First-principles data

| Compound | Space group | System | experimental value | Functional | Volume [Å³ per atom] |
|---|---|---|---|---|---|
| zinc blende InP | F4̄3m, No. 216 | -1.5% equibiaxial strain in (001) | unstrained InP (F-43m): volume = 25.41 Å³/atom (diffraction) | CHGNet 0.3.0 (machine-learned potential) | 26.2 |
| WReO₆ | P4/mmm, No. 123 | - | - | r²SCAN | 13.6 |
| Li3Cd | Fm-3m | - | - | r²SCAN | 18.4 |
| VW₃S₄Se₄ | P3m1, No. 156 | - | - | PBE+D3(BJ) | 18.4 |
| Cd₅Zn₃SSe₇ | R3m, No. 160 | - | - | Stillinger-Weber (force field) | 25.4 |
| NaInCl4 | R-3m | - | - | GGA-PBEsol | 23.6 |
| Ti₃NiSi₄ | Pm, No. 6 | +2% equibiaxial strain in (001) | - | GGA-PBE | 14.3 |
| Hf₃SiO₈ | Cmmm, No. 65 | - | - | GGA-PBEsol | 9.9 |
| TiTaNbC₃ | P3m1, No. 156 | - | - | LDA | 10.5 |
| AlSn | P3m1, No. 156 | - | - | rSCAN | 22.4 |
| SrFePb₂S₆ | I4̄2m, No. 121 | - | - | SevenNet-l3i5 (machine-learned potential) | 26.5 |
| ReMoO₆ | P4mm, No. 99 | +3% uniaxial strain parallel to [100] | - | PET-OMat-S (machine-learned potential) | 13.9 |
| CoHfF₆ | Fm3̄m, No. 225 | - | - | PET-OMat-S (machine-learned potential) | 16.6 |
| NiAuSn₈ | C222, No. 21 | - | - | vdW-DF-cx | 24.4 |
| Ga3Al3As5P | P3m1 | - | - | GGA-PBE | 23.2 |
| antifluorite Li₂Te | - | external pressure of 6 GPa | Li2Te (Fm-3m) at ambient pressure: volume = 22.93 Å³/atom (diffraction) | GGA-PBEsol | 19.0 |
| Ga₃AlO₆ | Cm, No. 8 | - | - | MACE-MPA-0 (machine-learned potential) | 10.5 |
| InGaO3 | R-3 | +0.8% uniaxial strain along [0001] | unstrained InGaO3 (P63/mmc): volume = 11.42 Å³/atom (diffraction) | SevenNet-0 (machine-learned potential) | 11.6 |
| Si₃Ge₅ | Pmm2, No. 25 | +0.75% equibiaxial strain in (100) | - | GFN1-xTB (tight binding) | 23.6 |
| Hg₂Cd₂S₃Se | P3m1, No. 156 | -1% equibiaxial strain in (112̄0) | - | Stillinger-Weber (force field) | 25.4 |
| Ba₆In₂NF | Fm3̄m, No. 225 | -2.4% uniaxial strain parallel to [001] | - | GGA-PBEsol | 33.0 |
| WO₃ | Cmcm, No. 63 | - | WO3 (P21/c): volume = 13.22 Å³/atom (diffraction) | LDA | 13.6 |
| Cd₂SeTe | P3m1, No. 156 | +3% equibiaxial strain in (0001) | - | GGA-PBE | 34.4 |
| WSeTe | P-3m1 | +1% biaxial strain in the (0001) plane | - | rev-vdW-DF2 | 23.3 |